First-principles data

* BiThTe (No. 129): DFT-r2SCAN average volume per atom 32 Å^3/atom
* Pb2OF2 (Ibam): r²SCAN+rVV10 formation energy -2.0 eV per atom
* YPtGe2 (No. 71): DFT-r2SCAN formation energy -0.9 eV per atom
* BaSnS2 (R-3m): r²SCAN+rVV10 average volume per atom 29 Å^3/atom [measured: BaSnS2 (P21/c): volume 28.57 Å³/atom (diffraction)]
* Li6WN4 (P42/nmc): DFT-r2SCAN crystallographic density Dx 4.33 g/cm3, E_compound − E_competing phases -233 meV per atom, cohesive energy of the solid 4.24 eV per atom
* BaPt (No. 194), wavelength: 1064, thickness: 10: DFT-PBEsol smallest principal value of ħω_p 2.26 eV, intermediate-to-maximum principal plasma frequency ratio 0.89, reflectance at 1064 nm 48 %, plasmonic quality factor −ε1/ε2 at 1064 nm 0.28, L* colour parameter 66, a* 0.00
* LiCa3SiCl3 (Pm-3m): r²SCAN+rVV10 crystallographic density Dx 2.25 g/cm3, E_compound − E_competing phases 68 meV per atom, cohesive energy of the solid 3.85 eV per atom
* LaBiNb2O8 (No. 5): DFT-r2SCAN net magnetization 0.0 μ_B/atom